Calculated properties

| Formula | Space group | System | Functional | Remark | Result | measured |
|---|---|---|---|---|---|---|
| Na4LiBr5 | I4/mmm, #139 | uniaxial strain ∥ [001]: +1% | PET-MAD-S 1.6 (machine-learned potential) | - | volume 25 Å³ per atom | - |
| Sn6SSe5 | P2/m, #10 | constrained to the Pb6SSe5 lattice | DFT (PBE) | - | mean distance to the nearest neighbour 3.074 Å; mean distance from the Sn site to its 6 nearest neighbours 3.092 Å | - |
| Sc4InB2N7 | Cm | -1% biaxial strain in the (001) plane | DFT (PBE) | - | lattice constant a 13.32 Å; lattice constant b 2.987 Å; lattice constant c 8.435 Å; density 4.198 g/cm³; mean distance to the nearest neighbour 1.865 Å; shortest distance from B to its first shell of neighbours 1.380 Å | - |
| MnPdCo2 | P4mm, #99 | - | DFT (PBEsol) | - | density of states within about 0.2 eV of the Fermi level 1.266 states/eV per atom; spin polarisation near the Fermi level -27.18 %; largest spin moment on one atom 3.248 μB | - |
| Eu2Co15Ga2 | R-3m, #166 | - | PBE+U | - | largest spin moment on one atom 6.720 μB | - |
| Ir3AgCu4Al8 | Cm | +1% biaxial strain in the (100) plane | PET-OMAD-S (machine-learned potential) | - | volume 15 Å³ per atom | - |
| PbCl2 | P42/mnm, #136 | - | DFT-LDA | - | hole mass (harmonic mean over directions) 1.242 m_e | - |
| NaBaSnBiO6 | F-43m, #216 | - | DFT (PBE) | doubtful | density of states within about 0.2 eV of the Fermi level 0.161 states/eV per atom | - |
| In4PAs2Sb | P3m1, #156 | - | PET-MAD-S 1.6 (machine-learned potential) | - | shear modulus (Hill average) 24.95 GPa; Young's modulus (Hill average) 64.95 GPa; elastic constant C11 88.32 GPa; elastic constant C12 39.95 GPa; elastic constant C13 31.62 GPa; elastic constant C33 108.4 GPa | - |
| PbSi2Ge3 | Cm, #8 | - | MACE-MPA-0 (machine-learned potential) | - | volume 25 Å³ per atom | - |
| BaSrTi2O6 | Fm-3m, #225 | uniaxial strain ∥ [001]: +0.8% | PET-OMat-S (machine-learned potential) | - | energy relative to the unstrained cell 0.582 meV/atom; uniaxial stress, positive in tension 1.826 GPa | - |
| rutile-type SiO2 | - | - | HSE06 hybrid DFT | - | calculated smallest direct gap 7.191 eV | optical gap = 8.75 eV (single crystal, 290 K, optical absorption threshold) |